* ScNbO4 (P-4m2): PBE harmonic mean of the directional hole effective masses 1.372 m₀
* CaCdI4 (C2/m): LDA calculated lowest direct bandgap 2.194 eV
* GeSi3C3Sn (Cm), uniaxial strain ∥ [100]: +3%, transverse dimensions constant: PBEsol average distance from each atom to its closest neighbor 2.012 Å, smallest first-neighbour distance of silicon 1.923 Å, longest center-to-vertex distance in the Si coordination polyhedron 2.035 Å
* Re2SSe2Te (P3m1): LDA net spin moment 0.00 μB per atom
* Na3Y3Se5S (Cm), under 4 GPa: CHGNet 0.3.0 (machine-learned potential) cell volume per atom 23.1 Å3/atom
* cubic TiC: AM05 cell volume per atom 9.9 Å3/atom [experimental value: volume 10.13 Å³/atom (diffraction)]
* ScTi3N4 (Pm-3m), using the ScIn3N4 cell parameters: PBEsol average DOS within approximately ±0.2 eV of the Fermi level 0.552 states/eV per atom
* breithauptite (NiSb), +2% biaxial strain parallel to (0001): PBEsol+SOC average DOS within approximately ±0.2 eV of the Fermi level 0.574 states/eV per atom, average band velocity magnitude at EF 5.480 10⁵ m/s
* Ge2InSbTe5 (Cm), +1.5% biaxial strain in the (100) plane: PBE longest center-to-vertex distance in the Ge coordination polyhedron 3.456 Å, lattice strain perpendicular to the (100) planes -0.440 %
* rock-salt NaF (Fm-3m): MACE-MPA-0 (machine-learned potential) cell volume per atom 13.3 Å3/atom [experimental value: volume 12.49 Å³/atom (341 K, diffraction)]
* LaLuO3 (R-3c): MACE-MPA-0 (machine-learned potential) cell volume per atom 14.8 Å3/atom
* Ga2TeSe (R3m): PBE+D3(BJ) average distance from each atom to its closest neighbor 2.518 Å, lattice parameter a 3.940 Å, average Ga-site bond length (4 nearest neighbors) 2.552 Å